{"formula": "Y3SiF5", "sg": "P-62m, hexagonal", "xc": "PET-MAD-S 1.6 (machine-learned potential)", "min. optical phonon freq. at Γ (imag. as negative) [1/cm]": 74.28}
{"formula": "ordered Ba0.5Ca0.5O", "sg": "P4/mmm, tetragonal", "xc": "MACE-MPA-0 (machine-learned potential)", "min. optical phonon freq. at Γ (imag. as negative) [1/cm]": -178.7}
{"formula": "IrAgCuIn", "sg": "Pmmm", "xc": "SevenNet-0 (machine-learned potential)", "min. optical phonon freq. at Γ (imag. as negative) [1/cm]": 81.02}
{"formula": "In2AuSb", "sg": "F-43m", "xc": "PBEsol", "min. optical phonon freq. at Γ (imag. as negative) [1/cm]": 43.45}
{"formula": "β-silicon nitride", "sg": "P63/m, hexagonal", "case": "(0001) in-plane biaxial strain of -1.6%", "xc": "r2SCAN", "min. optical phonon freq. at Γ (imag. as negative) [1/cm]": 173.6, "mean high-frequency relative permittivity": 3.983, "experiment": "unstrained Si3N4 (P63/m): electronic permittivity 4"}
{"formula": "ZnHgSSe", "sg": "R3m, rhombohedral", "xc": "SevenNet-l3i5+D3(BJ) (machine-learned potential)", "min. optical phonon freq. at Γ (imag. as negative) [1/cm]": 32.96}
{"formula": "Cu3Au-type Pt3Sc", "xc": "PBE", "min. optical phonon freq. at Γ (imag. as negative) [1/cm]": 115.8}
{"formula": "CuGaW2O8", "sg": "P2", "xc": "PET-MAD-S 1.6 (machine-learned potential)", "min. optical phonon freq. at Γ (imag. as negative) [1/cm]": 90.18}
{"formula": "In2AsSb", "sg": "P-4m2", "xc": "PET-OMat-S (machine-learned potential)", "min. optical phonon freq. at Γ (imag. as negative) [1/cm]": 43.35}
{"formula": "Ca2AlTaO6 (calcium aluminum tantalum oxide)", "sg": "P4/mmm, tetragonal", "xc": "PBE", "min. optical phonon freq. at Γ (imag. as negative) [1/cm]": -70.74}
{"formula": "Ru-Cu compound RuCu3", "sg": "Pmmm, orthorhombic", "xc": "PET-OMat-S (machine-learned potential)", "min. optical phonon freq. at Γ (imag. as negative) [1/cm]": 87.11}
{"formula": "Tl", "sg": "P63/mmc", "case": "-1% biaxial strain in the (0001) plane", "xc": "PBE", "remark": "doubtful: the k-mesh, or the interpolation on it, may be too coarse", "min. optical phonon freq. at Γ (imag. as negative) [1/cm]": 29.90}
{"formula": "Zn3CSe", "sg": "Pmmm, orthorhombic", "xc": "MACE-MPA-0 (machine-learned potential)", "min. optical phonon freq. at Γ (imag. as negative) [1/cm]": -49.24}
{"formula": "MoS2", "case": "sheet, +1.5% uniaxial strain along a shortest lattice vector", "xc": "PBEsol", "min. optical phonon freq. at Γ (imag. as negative) [1/cm]": 283.5}
{"formula": "ordered Cd0.5Zn0.5O", "sg": "P-4m2, tetragonal", "xc": "optB88-vdW", "min. optical phonon freq. at Γ (imag. as negative) [1/cm]": 103.1}
{"formula": "ScCdInO4", "sg": "R3m", "case": "at 5 GPa", "xc": "PBEsol", "min. optical phonon freq. at Γ (imag. as negative) [1/cm]": 51.67, "mean high-frequency relative permittivity": 4.909, "n_avg (long-wavelength limit, mean over directions)": 2.216}